Task: estimate the DFT (PBEsol) result for ordered Ge0.5Si0.5O2 (I-4, No. 82).
Answer: electron effective mass m* 0.55 m0

Task: estimate the rev-vdW-DF2 result for PbSiN2 (P-6m2, No. 187).
Answer: a 3.549 angstrom, c 6.003 angstrom, crystallographic density D_x 6.679 g/cm3 and nearest-neighbor distance averaged over all atoms 2.049 angstrom

Q: What does DFT (PBEsol) give for cubic ZrOS?
A: The bulk modulus is 144 GPa.

Task: estimate the DFT-LDA result for CdVBiO6 (P-1, No. 2).
Answer: E_f -1.71 eV/atom

Task: estimate the DFT (PBE) result for ordered Ta0.25Nb0.75Bi (Pmm2, No. 25).
Answer: a 3.840 angstrom, cell parameter along the b axis 3.856 angstrom, c 12.57 angstrom, crystallographic density D_x 11.55 g/cm3, nearest-neighbor distance averaged over all atoms 2.888 angstrom and minimum first-shell distance around Bi 2.884 angstrom

Task: estimate the AM05 result for LaScO3 (P3m1, No. 156).
Answer: calculated E_g^dir 3.737 eV
Experimentally, LaScO3 (Pnma) has a band gap of 6.0 eV (onset of optical conductivity).

Q: What does GW (G0W0 from PBEsol) give for cubic perovskite BaZrO3 ((111) plane strained biaxially by -2%)?
A: The calculated band gap is 4.60 eV.
Measurements on unstrained BaZrO3 (Pm-3m) find a band gap of 5.1 eV (powder, UV-vis diffuse reflectance).

Q: What does DFT (PBEsol) give for In3NAs2 (Imm2, No. 44)?
A: The crystallographic density D_x is 6.062 g/cm3, the nearest-neighbor distance averaged over all atoms is 2.329 angstrom, the a is 4.028 angstrom, the cell parameter along the b axis is 12.23 angstrom, the c is 5.653 angstrom and the mean distance d_avg of the 4 nearest atoms from the N site is 2.223 angstrom.